## triclinic Ag1 Al3 Cu3 (P1)
PET-MAD-S 1.6 (machine-learned potential) results
average volume per atom: 14 Å³/atom

## HfZrTa2Se8 (C2/m), sheet, 2 layers
BEEF-vdW results
calculated bandgap energy: 0.0 eV

## Fe2PtPd (P4/mmm)
r2SCAN meta-GGA results
density of states within about 0.2 eV of the Fermi energy: 0.565 states/eV per atom
DOS spin polarization near EF: -53.55 %
largest local magnetic moment (spin contribution): 3.187 μ_B

## monoclinic Al1 Mo5 Nb6 (C2/m), Sc-for-Nb substitution (Sc_Nb) (next to 2 Al, 6 Mo and 6 Nb), 1/12 substitution
PET-OMat-S (machine-learned potential) results
energy of substitution: 0.5 eV

## hexagonal Cu1 Nb1 Pt1(11-20) surface (P-6m2), 8.6 Å thick
BEEF-vdW results
calculated bandgap energy: 0.0 eV

## orthorhombic copper germanium telluride (Cu2GeTe3) (Imm2), Cd-for-Cu substitution (Cd_Cu), with 25% cadmium
GGA-PBEsol results
density of states within about 0.4 eV of the Fermi energy: 0.216 states/eV per atom

## trigonal silver aluminum diselenide (AgAlSe2) (P3m1), Ge-for-Al substitution (Ge_Al), with 11.1% germanium
HSE06 hybrid DFT results
calculated largest energy gap near the Fermi level: 0.869 eV
calculated energy of the lowest unoccupied state relative to the highest occupied state: 0.000 eV
lab value: undoped AgAlSe2 (I-42d): band gap = 2.7 eV (powder, diffuse reflectance)

## hexagonal As4 Ca3 P2 Sr3 (P-62m), neutral P-on-As antisite (P_As), 36-atom simulation cell, with respect to the elemental phases
PBEsol+D3(BJ) results
remark: doubtful: it includes the strain energy of another functional's geometry
defect formation enthalpy ΔHf: 0.1 eV